Pb3HfTi2O9 in Cmmm (at 8 GPa) was studied in HSEsol, where its computed minimum direct energy gap equals 3.233 eV.
Sr$_2$TiSnO$_6$ in P4/mmm, tetragonal was studied in rSCAN, where its computed minimum direct energy gap equals 2.704 eV.
Within r2SCAN meta-GGA, WC-type NbN in P-6m2 (-2.4% biaxial strain in the (0001) plane) is found to have an electronic density of states near the Fermi level (within about 0.2 eV) of 0.075 states/eV per atom, a strain energy of 31.69 meV atom⁻¹ and a mean in-plane normal stress in the tension-positive convention of -20.26 GPa.
Within HSE06 hybrid DFT, Ba2RuTaO6 in P4/mmm (+2% biaxial strain in the (001) plane) is found to have a computed energy band gap of 0.0 eV.
Within GGA-PBE, a 2D form of ordered MoS$_{0.5}$Se$_{1.5}$ (+3% uniaxial strain along the shortest lattice vector) (remark: doubtful) is found to have a CBM depth below vacuum of 4.0 eV.
Within PET-OMat-S (machine-learned potential), tungsten carbide in Cmcm, orthorhombic is found to have a formation energy from the elements of 0.3 eV/atom. In the lab, WC (P-6m2) shows a formation enthalpy of -40.2 kJ/mol (298 K).
Within r2SCAN+rVV10, spinel iron(II) chromite (under biaxial strain of -2% in the (001) plane) is found to have a magnetic moment of 0.3 μB per atom. In the lab, unstrained FeCr2O4 (spinel, Fd-3m) shows a saturation moment per atom of 0.12 μB.
Within GGA-PBE, PdAgSn$_8$ in C222, orthorhombic is found to have a density of 7.549 g cm⁻³, a mean nearest-neighbour (NN) spacing of 2.839 Å, a lattice parameter along the a axis of 6.617 Å, a lattice parameter b of 11.85 Å, a c lattice constant of 6.529 Å and an average distance from the Ag site to its 8 nearest neighbors of 2.931 Å.
Within GGA-PBE, CaSbO$_3$ in Pm$\bar{3}$m, cubic is found to have a volume of 15 Å3/atom.
PtCd$_2$ in Fm$\bar{3}$m, cubic was studied in GGA-PBEsol, where its volume equals 21 Å3/atom.
Within Buckingham (force field), rutile titania (under biaxial strain of -3% in the (001) plane) is found to have a volume of 10 Å3/atom. In experiments on unstrained TiO2 (P42/mnm), the volume is 10.38 Å³/atom (diffraction).
Within DFT-LDA, lead(II) selenide in Fm$\bar{3}$m, cubic (keeping the PbS lattice) is found to have a Hill shear modulus of 38.66 GPa, an E$_{Hill}$ of 101.3 GPa, a C11 of 231.9 GPa, a C12 of 17.67 GPa, a C44 of 16.32 GPa and a VRH Poisson's ratio of 0.310. As measured, unstrained PbSe (Fm-3m) has a shear modulus of 25.4 GPa and a Poisson's ratio of 0.27 (polycrystal, PECS sintered). As measured, unstrained PbSe (clausthalite, Fm-3m) has a Young's modulus of 66.9 GPa. As measured, unstrained PbSe (cubic, Fm-3m) has a C11 of 124 GPa. As measured, unstrained PbSe (rock salt, Fm-3m) has a C12 of 19.8 GPa (195.8 K) and a C44 of 15.9 GPa (298 K).
Within DFT-LDA, Co$_4$AgCu$_3$ in I4/mmm, tetragonal (ε_[001] = +2.4%, uniaxial) is found to have a magnetic moment of 0.9 μB per atom.
Zn$_2$NCl in P3m1, trigonal (under biaxial strain of +2% in the (0001) plane) was studied in PET-MAD-S 1.6+D3(BJ) (machine-learned potential) (remark: without LO-TO splitting), where its highest-frequency Γ mode without LO–TO splitting equals 647 cm-1.
Within SCAN, TiReS$_3$Se in P3m1, trigonal (at 6 GPa) is found to have a computed energy band gap of 0.0 eV.
Within r2SCAN meta-GGA, PbZn$_2$PSb in P4mm, tetragonal (at 3 GPa) is found to have a relative volume change of -5.886 %.
Within DFT-LDA, ordered Sc$_{0.75}$Al$_{0.25}$N in P2$_1$/m, monoclinic (remark: doubtful: it includes the strain energy of another functional's geometry) is found to have a formation energy from the elements of -2.1 eV/atom.
Within GGA-PBE, PtPd$_5$Ge$_2$Si in Pm, monoclinic (ε_[100] = +1%, uniaxial) is found to have a volume of 15 Å3/atom.
Within r2SCAN+rVV10, GeHfO$_4$ in P6$_3$mc, hexagonal (ordered P3m1 structure with 100% unlike-atom pairs) is found to have an energy relative to the P$\bar{6}$m2 ordering of -17.18 meV atom⁻¹.
Within GGA-PBE, RuRhCo2 in P3m1 (-1.5% biaxial strain in the (0001) plane) is found to have an electronic density of states near the Fermi level (within about 0.2 eV) of 1.014 states/eV per atom, a mean magnitude of the group velocity on the Fermi surface of 3.764 10⁵ m/s, a spin polarisation near the Fermi level of -10.12 % and a highest spin magnetic moment among all atomic sites of 1.762 μ_B.
ordered MoS$_{1.25}$Se$_{0.25}$Te$_{0.5}$ in P3m1, trigonal was studied in rev-vdW-DF2, where its lattice parameter along the a axis equals 3.273 Å, its c lattice constant equals 25.67 Å, its density equals 6.126 g cm⁻³, its mean nearest-neighbour (NN) spacing equals 2.482 Å, its smallest first-neighbour distance of molybdenum equals 2.412 Å and its longest Mo bond length in the first coordination shell equals 2.713 Å.
MnCo$_4$ in R$\bar{3}$m, rhombohedral was studied in MACE-MPA-0 (machine-learned potential), where its softest optical mode frequency at q = 0 (negative if unstable) equals 79.93 cm-1.
Within PET-OMat-S (machine-learned potential), LaHg$_2$ in P6/mmm, hexagonal (-3% biaxial strain in (0001), no Poisson relaxation) is found to have a softest optical mode frequency at q = 0 (negative if unstable) of 38.10 cm-1.
Within DFT-LDA, NiAgCo$_2$ in P4/mmm, tetragonal is found to have an electronic density of states near the Fermi level (within about 0.2 eV) of 1.533 states/eV per atom, a spin polarisation near the Fermi level of -80.06 % and a highest spin magnetic moment among all atomic sites of 1.732 μ_B.
CaAl$_2$HfO$_6$ in P4/mmm, tetragonal was studied in LAK, where its orientationally averaged effective hole mass (harmonic average) equals 0.849 m_0.
Within GW (G₀W₀@PBE), wurtzite AlN in P63mc is found to have a computed energy band gap of 5.6 eV. Experimentally, it has a band gap of 6.2 eV (adamantine, 300 K).
zinc blende indium(III) phosphide in F$\bar{4}$3m, cubic (+2% biaxial strain in (001), no Poisson relaxation) was studied in GGA-PBEsol, where its softest optical mode frequency at q = 0 (negative if unstable) equals 282.1 cm-1.
Within DFT-LDA, Ag$_2$YInS$_4$ in I$\bar{4}$, tetragonal is found to have a formation energy from the elements of -0.9 eV/atom.
Within GGA-PBEsol, WIrO$_6$ in P4/mmm, tetragonal (ε_[001] = +1.2%, uniaxial) is found to have an electronic density of states near the Fermi level (within about 0.2 eV) of 0.401 states/eV per atom, a strain energy of 3.301 meV atom⁻¹ and a uniaxial normal stress (compression negative) of 6.690 GPa.
Within WC, a 2D form of Sb$_2$SeTe$_2$ (-1.5% uniaxial strain along the shortest lattice vector) (remark: doubtful) is found to have a CBM depth below vacuum of 4.0 eV.
Within PBE+U, europium(II) hydride in Fm$\bar{3}$m, cubic (remark: doubtful) is found to have an electronic density of states near the Fermi level (within about 0.2 eV) of 0.092 states/eV per atom and a spin polarisation near the Fermi level of 97.19 %.
Within r2SCAN+D3(BJ)-ATM, beta-indium monoselenide (under biaxial strain of -1.5% in the (0001) plane) is found to have a softest optical mode frequency at q = 0 (negative if unstable) of 15.71 cm-1.